formula & functional & remark & largest spin moment on one atom [μB] & observed \\
\hline
rock-salt CrN & HSE06 hybrid DFT & not the ground state & 2.818 & ordered moment = 2.4 μB (for Cr, in the orthorhombic phase below the Néel point, by neutron diffraction) \\